Simulation summary

CuNi (Cmmm, No. 65) / GGA-PBE / mean atomic volume: 11.4 Å³ per atom
NbO₄Ru (Cmmm, No. 65) / PET-OMat-S (machine-learned potential) / mean atomic volume: 11.5 Å³ per atom
N₆SnTi₅ (C2/m, No. 12), under biaxial strain of +3% in the (001) plane / GGA-PBE / mean atomic volume: 10.6 Å³ per atom
CoGeNiSi (P2₁, No. 4), -1.2% strain applied along the [100] axis / PET-OMat-S (machine-learned potential) / mean atomic volume: 11.9 Å³ per atom
La (Im-3m), at 1 GPa / GGA-PBE / mean atomic volume: 37.9 Å³ per atom; vs experiment: La (Fm-3m) at ambient pressure: volume 37.13 Å³/atom (diffraction)
dhcp palladium (P6₃/mmc, No. 194) / PET-OMat-S (machine-learned potential) / mean atomic volume: 15.4 Å³ per atom; vs experiment: Pd (Fm-3m): volume 14.71 Å³/atom (diffraction)
NOTa (C2/m, No. 12), +0.8% strain applied along the [001] axis / GGA-PBEsol / mean atomic volume: 13.5 Å³ per atom; vs experiment: unstrained NOTa (C2/m): volume 13.51 Å³/atom (diffraction)
BiS₄V (P6̄m2, No. 187) / PBE+D3(BJ) / mean atomic volume: 20.1 Å³ per atom